Compound & Space group & Case & Method & Remark & Result & measured \\
\hline
VB & - & (001) thin film, about 9 Å thick, with W for the outermost V & PBEsol & - & work function 4.4 eV & - \\
SnGeBi2Sb2Te8 & - & 2D form & PBEsol & doubtful & ionization potential 4.5 eV & - \\
Cu2InAlO4 (11-20) surface & R-3m & 4.6 Å film & PBE & - & electron affinity 4.2 eV & - \\
Si10GeCSn8 & P1 & - & PET-OMat-S (machine-learned potential) & - & shear modulus (Hill average) 33.73 GPa; Young's modulus (Hill average) 85.38 GPa; highest zone-centre vibration of the computed cell 653.9 cm⁻¹; energy of mixing from Si5GeSn4 and Si5CSn4 in the Cm structure 9.912 meV/atom; Poisson's ratio (Hill average) 0.266; longitudinal speed of sound in a polycrystal 4.882 km/s & - \\
HfGeSn4N8 & Pm & - & r2SCAN & - & energy of mixing from GeSn2N4 and HfSn2N4 in the P21/m structure 27.33 meV/atom & - \\
Mg3Cu5 & Amm2 & - & PBE & doubtful: the k-mesh, or the interpolation on it, may be too coarse & density of states within about 0.2 eV of the Fermi level 0.301 states/eV per atom & - \\
MgCdZn4O6 & Cm & - & HSE06 & doubtful: it includes the strain energy of another functional's geometry & energy of mixing from MgZn2O3 and CdZn2O3 in the Cm structure -1.206 meV/atom & - \\
Ga3PAs2 (010) surface & Imm2 & 12.0 Å film & r2SCAN & - & electron affinity 4.0 eV & - \\
orthorhombic tridymite (SiO2) & C2221 & (110) surface plane, 13.2 Å film & PBE+D3 & doubtful: it includes the strain energy of another functional's geometry & surface energy 1.9 J/m² & SiO2 (amorphous): mean surface energy 0.259 J/m² (296 K, heat of solution) \\
RhAl3 & Pm-3m & neutral vacancy on the rhodium sublattice, 32-atom cell, Rh-rich & PBEsol & - & defect formation energy 2.6 eV & - \\
CdGeP2 chalcopyrite & - & - & PBEsol & - & volume 22 Å³ per atom & volume 22.15 Å³/atom (diffraction) \\
CuO & P63mc & (10-10) surface, 10.6 Å film & MACE-MPA-0 (machine-learned potential) & - & surface energy 0.5 J/m² & - \\
RbAlO2 & Pna21 & - & r2SCAN & doubtful: it includes the strain energy of another functional's geometry & energy of formation -2.8 eV per atom & - \\
Ta2As3P (010) surface & Cm & 10.0 Å film & r2SCAN & - & work function 4.6 eV & - \\
Mo4Re (100) surface & C2/m & 19.1 Å film & optB88-vdW & - & work function 3.9 eV & - \\
TiSi (010) surface & Cmmm & 16.5 Å film & PW91 & doubtful: it includes the strain energy of another functional's geometry & surface energy 1.1 J/m² & - \\